Calculated properties

formula & space group & system & measured & theory & remark & result \\
\hline
CsBrF₆ & R-3m, No. 166 & -1.5% uniaxial strain along [0001] & unstrained CsBrF6 (R-3): volume 17.48 Å³/atom (diffraction) & HSE06 & - & mean atomic volume 20 Å³/atom \\
LaScOS2 & P4/nmm & - & - & vdW-DF2 & - & average electron effective mass 0.61 m₀ \\
MgIr₂Sn₂ & P-3m1, No. 164 & - & - & SevenNet-l3i5 (machine-learned potential) & - & lowest q = 0 optical phonon frequency ν_opt (minus sign if imaginary) 66.85 cm-1 \\
Fe₂Si₈As₃P₅ & P1, No. 1 & P1 order with 47% unlike pairs & - & r2SCAN & - & configurational energy relative to the ordered P1 structure containing 58% unlike pairs 4.970 meV atom⁻¹ \\
SrAlGe & P-6m2, No. 187 & - & - & PET-OMAD-S (machine-learned potential) & - & mean atomic volume 25 Å³/atom \\
LaMnIn₅ & P4/mmm, No. 123 & +0.5% biaxial strain in the (100) plane & - & rMS-RPBEl & - & mean density of states in a window of roughly ±0.2 eV centred on E_F 0.543 states/eV per atom; spin polarisation of the electronic states near the Fermi level -16.71 %; largest atomic spin magnetic moment 3.389 μB \\
NpCl3 & P63/m & - & - & MS0 & - & largest atomic spin magnetic moment 3.972 μB \\
BaEuAg₂Cu₂Ge₄ & C222, No. 21 & - & - & r2SCAN & without LO-TO splitting & top zone-centre optical mode 217 cm-1 \\
CuFeS₂ & P-4m2, No. 115 & - & volume 18.03 Å³/atom (diffraction) & WC & doubtful & mean atomic volume 16 Å³/atom \\
Cs₃RbIr₂Cl₂Br₁₀ & Pmm2, No. 25 & at 2 GPa & - & r2SCAN & - & mean density of states in a window of roughly ±0.4 eV centred on E_F 0.540 states/eV per atom; largest atomic spin magnetic moment 0.586 μB \\
RuMo2SiN2 & P4mm & - & - & TM & - & formation energy from the elements -0.3 eV/atom \\
TaNi3 & Pmmn & - & - & HSE06 & - & mean density of states in a window of roughly ±0.2 eV centred on E_F 0.344 states/eV per atom \\
SiC & P6₃/mmc, No. 194 & - & SiC (24-layer polytype, R3m): volume 10.37 Å³/atom (diffraction) & r²SCAN+rVV10 & - & mean atomic volume 15 Å³/atom \\
Ge₅Si₃C₆ & Cm, No. 8 & +2% biaxial strain in the (001) plane, other dimensions held & - & r2SCAN & doubtful: two programs disagree under PBEsol & energy relative to the unstrained structure 11.17 meV atom⁻¹ \\
Ga₆AlN₂As₅ & Cm, No. 8 & -1.2% uniaxial strain along [010] & - & HSE06 & - & mean atomic volume 19 Å³/atom \\
HfSiGe₂ & Amm2, No. 38 & - & - & r2SCAN & - & mean density of states in a window of roughly ±0.2 eV centred on E_F 0.447 states/eV per atom \\
CaSrV₂O₆ & I-42m, No. 121 & at 4 GPa & - & BEEF-vdW & - & mean density of states in a window of roughly ±0.2 eV centred on E_F 0.367 states/eV per atom \\
B₅AlN₄P₂ & R3, No. 146 & +1% biaxial strain in the (0001) plane, other dimensions held & - & AM05 & - & computed energy gap 2.3 eV \\
C₂₀H₈I₂Mn₂O₈S₂ & P-1, No. 2 & - & - & r²SCAN+rVV10 & - & bulk modulus B_0 12 GPa \\
IrMn7 & Fm-3m & +1% uniaxial strain along [001] & - & PBEsol & - & ρ_calc 10.94 g/cc; mean nearest-neighbor separation 2.481 angstrom; shortest Ir–X distance (X in the first shell) 2.481 angstrom; maximum first-shell bond length around iridium 2.498 angstrom; mean lateral strain ε_lat -0.344 % \\
TiMo₃N₄ & P2/m, No. 10 & +1.5% biaxial strain in the (001) plane & - & r2SCAN & - & mean density of states in a window of roughly ±0.2 eV centred on E_F 0.460 states/eV per atom; energy relative to the unstrained structure 8.699 meV atom⁻¹; mean in-plane stress (negative in compression) 9.358 GPa \\
BaTl₂Se₂O₈ & R-3m, No. 166 & - & - & SevenNet-0 (machine-learned potential) & without LO-TO splitting & top zone-centre optical mode 803 cm-1 \\
PtCo5 & P-62m & - & - & r²SCAN+rVV10 & - & formation energy from the elements -0.1 eV/atom \\
SrAg₂Si₂ & I4/mmm, No. 139 & -2% biaxial strain in the (001) plane & - & PET-OMAD-S (machine-learned potential) & - & energy relative to the unstrained structure 5.504 meV atom⁻¹; mean in-plane stress (negative in compression) -2.454 GPa \\